Computed values

We ran an optimally tuned hybrid with spin-orbit coupling on LiIn2GaAs2Se2 (No. 115) and found that its calculated band gap is 1.35 eV. We ran HSE06 on Sb2Te2S (No. 166) and found that its calculated band gap is 0.46 eV. We ran HSE06 on Tl2BaSnTe4 (No. 121) and found that its calculated band gap is 0.84 eV. In experiments on InAs (F-43m), the band gap is 0.36 eV. When ZB indium arsenide is calculated with HSE06, the calculated band gap is 0.25 eV. We ran DD-RSH-CAM with spin-orbit coupling on Cs2BeTiO4 (F-43m) and found that its calculated band gap is 7.86 eV. When Pt2Se3 (No. 166) is calculated with rev-vdW-DF2, the calculated band gap is 0.00 eV. When FeCo4Si (P3m1) is calculated with r2SCAN, the calculated band gap is 0.00 eV. When BePt2O5 (No. 63) is calculated with HSE06, the calculated band gap is 2.88 eV.